DFT results

CoPdSi2 (P21) (-1.5% biaxial strain in the (001) plane) was studied in revTPSS, where its density of states within about 0.2 eV of the Fermi level equals 0.406 states/eV per atom. Within r²SCAN, NbMo<sub>2</sub>N<sub>3</sub> (#164) is found to have a computed band gap of 0.0 eV. Within PBE+D4, Cu<sub>2</sub>AlGaO<sub>4</sub> (#162) (remark: doubtful: it includes the strain energy of another functional's geometry) is found to have a formation energy of -1.7 eV per atom. Sn<sub>4</sub>GeSi<sub>3</sub> (#6) (-3% [010] uniaxial strain, lateral dimensions fixed) was studied in r²SCAN, where its density of states within about 0.2 eV of the Fermi level equals 0.071 states/eV per atom. Within GGA-PBE, HgSnSe<sub>2</sub> (#166) is found to have a density of 7.672 g/cm³, a mean distance to the nearest neighbour of 2.955 Å, a lattice constant a of 4.197 Å, a lattice constant c of 20.31 Å and a mean distance from the Hg site to its 6 nearest neighbours of 2.955 Å. LuAlN<sub>2</sub> (#123) was studied in PBE0@PBE, where its computed smallest direct gap equals 2.563 eV. anti-Ruddlesden-Popper Ca<sub>4</sub>Sb<sub>2</sub>O (#139) (under biaxial strain of -3% in the (001) plane, other dimensions fixed) was studied in r²SCAN (remark: without LO-TO splitting), where its highest zone-center phonon equals 424 cm⁻¹. SnWTe<sub>8</sub> (#89) was studied in PET-OMat-S (machine-learned potential), where its elastic constant C44 equals 1.79 GPa. SiSn (#225) (biaxial ε<sub>∥</sub> = +1.5%, (001) plane) was studied in r²SCAN, where its lowest optical phonon at the zone centre (negative if imaginary) equals 155.4 cm⁻¹. MoSTe (R3m) was studied in PBE+D3(BJ), where its density equals 7.027 g/cm³, its mean distance to the nearest neighbour equals 2.515 Å, its lattice constant a equals 3.324 Å, its lattice constant c equals 18.94 Å and its mean distance from the Mo site to its 6 nearest neighbours equals 2.565 Å. CdZnS<sub>2</sub> (#156) (uniaxial [1-100] strain of +0.75%) was studied in WC, where its hole mass (harmonic mean over directions) equals 0.374 m_e. nantokite (CuCl) was studied in GW (G0W0 from PBEsol), where its computed smallest direct gap equals 1.403 eV. In experiments on it, the band gap is 3.4 eV (direct). ZrCo4Al8 (I4/mmm) was studied in SevenNet-0 (machine-learned potential), where its bulk modulus equals 132 GPa. Zr<sub>2</sub>GeO<sub>6</sub> (#164) was studied in SevenNet-l3i5+D3(BJ) (machine-learned potential), where its formation energy equals -2.6 eV per atom. WP<sub>2</sub> (#36) (uniaxial [100] strain of +2.4%) was studied in PET-OMAD-S (machine-learned potential), where its energy relative to the unstrained cell equals 5.727 meV/atom and its uniaxial stress, positive in tension equals 5.259 GPa. ScLaBiFeO<sub>6</sub> (#146) (biaxial ε<sub>∥</sub> = +0.8%, (0001) plane) was studied in GGA-PBEsol (remark: doubtful), where its hole mass (harmonic mean over directions) equals 5.545 m_e. Within DFT-LDA, CdCu<sub>5</sub> (#191) is found to have a density of states within about 0.2 eV of the Fermi level of 0.343 states/eV per atom. Within r²SCAN, Hg<sub>6</sub>S<sub>2</sub>Se<sub>3</sub>Te (#156) (biaxial ε<sub>∥</sub> = -1%, (0001) plane) is found to have a strain normal to the (0001) plane of 0.878 %. Within DFT-LDA, CdZn6O7 (R3m) is found to have a volume of 12 Å³ per atom. Within AM05, LuYAl₂O₆ (P4/mmm) is found to have a volume of 10 Å³ per atom. SrH2 (P42/mnm) was studied in PET-MAD-S 1.6 (machine-learned potential), where its shear modulus (Hill average) equals 13.84 GPa, its Young's modulus (Hill average) equals 35.72 GPa, its elastic constant C11 equals 30.95 GPa, its elastic constant C12 equals 27.13 GPa, its elastic constant C13 equals 17.44 GPa and its elastic constant C33 equals 80.33 GPa. Within DFT-LDA, Hf<sub>3</sub>Si<sub>3</sub>N<sub>8</sub> (#174) is found to have a volume of 13 Å³ per atom. BeBr2 (Ibam) (-3.6% uniaxial strain along [001], other dimensions held) was studied in HSE06@PBE, where its computed smallest direct gap equals 6.565 eV. Within rev-vdW-DF2, Zr2Sn3S5Se5 (P3m1) (on the lattice of Ti2Sn3S5Se5) is found to have a computed smallest direct gap of 0.788 eV. KYTi2O6 (P4/mmm) was studied in DFT-LDA (remark: doubtful: it includes the strain energy of another functional's geometry), where its formation energy equals -3.4 eV per atom. Within vdW-DF-cx, Rb<sub>3</sub>TaO<sub>8</sub> (#121) is found to have a formation energy of -1.7 eV per atom. Within GGA-PBEsol, ThGeSe (#139) (uniaxial [100] strain of +1.2%) (remark: doubtful) is found to have a density of states within about 0.2 eV of the Fermi level of 0.197 states/eV per atom. Within RPBE, InGaSTe (Pmn21) (+1.5% uniaxial strain along [100]) is found to have an electron effective mass of 0.25 electron masses. Within GGA-PBE, Ca<sub>2</sub>ZrPbO<sub>6</sub> (#123) is found to have a formation energy of -2.3 eV per atom. MnO (#131) was studied in GGA-PBEsol (remark: not the ground state), where its magnetic moment equals 1.6 μB per atom. cubic K3Sb (Fm-3m) (at 1.5 GPa) was studied in GW (G0W0 from PBE), where its computed smallest direct gap equals 2.080 eV. Measurements on K3Sb (cubic, Fm-3m) find a band gap of 1.4 eV (p-type). Within GGA-PBE, wurtzite ZnO (remark: without LO-TO splitting) is found to have a highest zone-center phonon of 516 cm⁻¹. In experiments on ZnO (P63mc), the highest zone-centre phonon is 551.7 cm⁻¹ (single crystal, 10 K, inelastic neutron scattering).